[PBEsol] ZnCu2SiS2Se2 (space group No. 42), at 12 GPa: volume per atom = 17.2 Å^3/atom
[LDA] Au2Li7 (space group No. 162): volume per atom = 15.6 Å^3/atom
[MACE-MPA-0 (machine-learned potential)] Mo2WTaC4 (space group No. 156), at 1.5 GPa: volume per atom = 10.6 Å^3/atom
[PET-MAD-S 1.6 (machine-learned potential)] Al (aluminum) (space group No. 206): volume per atom = 23.0 Å^3/atom [experimental value: Al (Fm-3m): volume 16.60 Å³/atom (diffraction)]
[r²SCAN] ordered GaSc0.5Al1.5N2P (space group No. 8), +1% biaxial strain in the (001) plane: volume per atom = 14.6 Å^3/atom
[r²SCAN] Cr3Ge (space group Pm-3n), -3% biaxial strain in the (111) plane: volume per atom = 11.3 Å^3/atom
[r²SCAN] AgHf2As4 (space group No. 115): volume per atom = 19.6 Å^3/atom
[PET-MAD-S 1.6+D3(BJ) (machine-learned potential)] ordered Ga0.75Al0.25P0.5Sb0.25As0.25 (space group No. 1), at 4 GPa: volume per atom = 21.5 Å^3/atom
[HSE06] ordered In0.5Ga0.25Al0.25N (space group No. 44), -1% biaxial strain in the (001) plane: volume per atom = 13.1 Å^3/atom
[rev-vdW-DF2] SnP (tin monophosphide) (space group No. 164): volume per atom = 25.4 Å^3/atom
[PBEsol] SnCuAgTe3 (space group No. 11), -1.6% uniaxial strain along [100]: volume per atom = 25.0 Å^3/atom
[r²SCAN+D3(BJ)] BiSBr (bismuth sulfide bromide) (space group No. 156): volume per atom = 29.9 Å^3/atom [experimental value: BiSBr (Pnma): volume 26.00 Å³/atom (diffraction)]